r2SCAN run on orthorhombic TiNiSi (space group Pnma, no. 62), +2% uniaxial strain along [100] finished: density of states N(E) averaged over approximately EF ± 0.4 eV = 0.476 states/eV per atom, strain energy = 3.703 meV/atom, stress along the uniaxial loading direction (positive for tension) = 4.746 GPa
HSE06 run on Hf7 Ni6 (space group R-3m, no. 166), on the lattice of Ti7Ni6 finished: density of states N(E) averaged over approximately EF ± 0.4 eV = 0.664 states/eV per atom
LDA run on Ce3Te4 (space group I-43d) finished: density of states N(E) averaged over approximately EF ± 0.4 eV = 3.592 states/eV per atom, spin polarisation in the vicinity of the Fermi level = 74.48 %, max. atomic spin moment ms = 1.042 μ_B; vs expt.: ordered moment = 0.66 μB (for Ce, at 1.5 K, by neutron diffraction, on a powder)
MS-B86bl run on Ga5AlN2As4 (space group Cm), +1.5% uniaxial strain along [001] finished: density of states N(E) averaged over approximately EF ± 0.4 eV = 0.031 states/eV per atom
TASK run on Li1 O6 Pb1 Ti2 (space group C2/c, no. 15) finished: density of states N(E) averaged over approximately EF ± 0.4 eV = 0.170 states/eV per atom
LDA run on Se8 Sn1 V1 W2 (space group P3m1, no. 156) finished: density of states N(E) averaged over approximately EF ± 0.4 eV = 0.543 states/eV per atom, spin polarisation in the vicinity of the Fermi level = 11.41 %, max. atomic spin moment ms = 0.800 μ_B
rev-vdW-DF2 run on Pt3 Se7 Te1 Zr1 (space group P3m1, no. 156), -1.5% uniaxial strain along [11-20] finished: density of states N(E) averaged over approximately EF ± 0.4 eV = 0.313 states/eV per atom, strain energy = 1.728 meV/atom, stress along the uniaxial loading direction (positive for tension) = -1.633 GPa
r2SCAN+SOC run on Ag1 Mg1 Se4 Zn2 (space group Ama2, no. 40) finished: density of states N(E) averaged over approximately EF ± 0.4 eV = 0.384 states/eV per atom